First-principles data

Calculations on a neutral O vacancy defect (Vac_{O}) in alpha-Ge4O9Pb (O-rich conditions) with DFT (r2SCAN) yield a ΔE_f of 3.08 eV.
With DFT (r2SCAN), we obtain for cubic AcAlO3(110) surface (space group Pm-3m, no. 221) an E_surf of 1.67 J m⁻².
Calculations on Si on Sb's site in CuAu-ordered InGaSb2 (space group P-4m2) with a hydrogen-like model (on r2SCAN+rVV10's band mass) (remark: a hydrogen-like estimate) yield an acceptor level above the VBM of 0.02 eV and an ionisation energy of the defect's deepest level with respect to the closer band edge of 0.02 eV.
With hybrid DFT (HSE06), we obtain for orthorhombic FeO3Tb (space group Pnma, no. 62) a mass per unit volume of 7.73 g/cm3 and an energy relative to the most stable decomposition products of 2 meV atom⁻¹. Experimentally, FeO3Tb (Pnma) has a density of 7.657 g/cm³ (single crystal, X-ray density, X-ray diffraction).
With the study of a defect in DD-RSH-CAM (with r2SCAN's lattice and size correction), we obtain for a Sn-for-Cd substitution (Sn_{Cd}) in rhombohedral CdSSeZn (space group R3m, no. 160) a donor level below the CBM (DD-RSH-CAM) of 0.70 eV and a deepest defect level from the nearest band edge (DD-RSH-CAM) of 0.73 eV.
Calculations on the (100) surface of Pb24HfTi7O40 (space group P1) with DFT (r2SCAN) yield an E_surf of 0.38 J m⁻².
Calculations on triclinic Ba3O9Sb2Sr(100) surface (space group P-1, no. 2) with DFT (r2SCAN) yield an E_surf of 1.00 J m⁻².
With DFT (r2SCAN), we obtain for tetragonal Al3CuSm (space group I4mm, no. 107) a shear modulus of elasticity of 58 GPa and an E of 144 GPa.
Calculations on the (110) surface of HoTl (space group Pm-3m) with DFT (r2SCAN) yield an E_surf of 0.84 J m⁻².
Calculations on Li24AgNb7O32 (space group R3m) with DFT (r2SCAN) yield an atomic volume of 9.2 Å3/atom.
Calculations on tetragonal InLa4Te3(100) surface (space group I4/mmm, no. 139) with r2SCAN+rVV10 yield an electron work function of 3.13 eV.
With DFT (r2SCAN), we obtain for C15 Ir2Sc an atomic volume of 16.6 Å3/atom. When Ir2Sc (Fd-3m) is measured, the volume is 16.53 Å³/atom (diffraction).
Calculations on Mg2CdSe3 (space group Cc) with PBE0 yield a magnetic moment of 0.00 μ_B/atom.
With RPBE, we obtain for orthorhombic Sn5Sr3(111) surface (space group Cmcm, no. 63) a COOH adsorption energy (RPBE) of -1.15 eV, a HCOO adsorption energy (RPBE) of -2.81 eV and a difference in adsorption energies ΔΔE_ads(COOH − HCOO) at the RPBE level of 1.663 eV.
Calculations on Lu2NiMnO6 (space group P21/c) with r2SCAN+U+rVV10 yield a formation energy from the elements of -2.85 eV/atom.
Calculations on orthorhombic Ag3Ga8Y3(001) surface (space group Immm, no. 71) with DFT (r2SCAN) yield an electron work function of 3.84 eV.